Calculated properties

PBEsol run on Pd6Ni2AuSn3 (space group C2/m) finished: volume = 15.3 Å³ per atom
HSE06 run on moganite (SiO2) (space group C2/c) finished: calculated smallest direct gap = 7.974 eV [expt.: SiO2 (P42/mnm): optical gap 8.75 eV (single crystal, 290 K, optical absorption threshold)]
HISS run on Hf3Zr2NbN6 (space group P3m1) finished: density of states within about 0.4 eV of the Fermi level = 0.211 states/eV per atom
PBEsol run on Pt9FeW2 (space group P4/mmm) finished: elastic constant C13 = 237.4 GPa, elastic constant C33 = 368.4 GPa, elastic constant C44 = 132.0 GPa, largest spin moment on one atom = 3.205 μB, Poisson's ratio (Hill average) = 0.338, longitudinal speed of sound in a polycrystal = 4.557 km/s
HSE06 run on AlAsO4 (space group C2) finished: energy of formation = -1.93 eV per atom [expt.: AlAsO4 (P3121): formation enthalpy -1431.1 kJ/mol, or -2.4721 eV/atom (298.15 K)]
PBEsol run on Ga2Os (space group Fddd) finished: elastic Debye temperature = 390.1 K
PBEsol run on GeSn8C (space group Cm) finished: volume = 28.9 Å³ per atom
PBEsol run on Ta4ReWMnFe (space group Pmm2) finished: density = 16.55 g/cm³, mean distance to the nearest neighbour = 2.640 Å, lattice constant a = 3.126 Å, lattice constant b = 13.27 Å, lattice constant c = 8.740 Å, mean distance from the Fe site to its 8 nearest neighbours = 2.677 Å
r2SCAN run on MoWY2Si2C (space group Cm), uniaxially strained by +1% along [001] finished: density of states within about 0.2 eV of the Fermi level = 0.240 states/eV per atom, energy relative to the unstrained cell = 0.897 meV/atom, uniaxial stress, positive in tension = 1.665 GPa
optB88-vdW run on La3Te4 (space group R-3m) finished: energy of formation = -1.54 eV per atom
EAM (force field) run on Pt5Mo (space group P-62m) finished: bulk modulus = 241 GPa
HSEsol run on TaZrK2O6 (space group Fm-3m), (001) biaxial strain, ε = +0.75% finished: density of states within about 0.2 eV of the Fermi level = 0.433 states/eV per atom, energy relative to the unstrained cell = 2.056 meV/atom, mean in-plane stress, positive in tension = 3.189 GPa
SCAN+rVV10 run on BiBaSe2F (space group P4/nmm) finished: calculated smallest direct gap = 0.671 eV
r2SCAN run on MnCo4Ga3 (space group Pmmm) (remark: doubtful) finished: net moment = 0.62 μB per atom
vdW-DF run on Ti2ZrHfSe2Te6 (space group Pm) finished: density of states within about 0.4 eV of the Fermi level = 0.428 states/eV per atom
r2SCAN+rVV10 run on VW3Se3Te5 (space group P3m1) finished: net moment = 0.08 μB per atom
r2SCAN run on WCo8 (space group I4/mmm) finished: net moment = 1.39 μB per atom
r2SCAN run on SrCr4Se8 (space group R-3m), spins alternating (10-10) planes finished: density = 4.724 g/cm³, mean distance to the nearest neighbour = 2.553 Å
SevenNet-l3i5 (machine-learned potential) run on Mo3Co3Ni2 (space group Pmm2) (remark: without LO-TO splitting) finished: top optical phonon = 324 cm⁻¹
HSE06 run on Li2MgSiTe4 (space group I-42m) finished: density = 3.968 g/cm³, mean distance to the nearest neighbour = 2.610 Å, lattice constant a = 6.188 Å, lattice constant c = 12.60 Å, mean distance from the Te site to its 4 nearest neighbours = 2.701 Å
GAM run on Au2AgZn (space group P4/mmm) finished: energy of formation = -0.12 eV per atom
HSE06 run on In2NaAgTe4 (space group I-4) finished: calculated band gap = 1.43 eV
r2SCAN run on CoZr2Ge (space group P21/m), (010) biaxial strain, ε = -0.5% finished: volume = 17.7 Å³ per atom
rSCAN run on AlNaSiSe4 (space group I-4), lattice parameters set to NaAlSiS4 values (remark: doubtful) finished: hole mass (harmonic mean over directions) = 1.185 m_e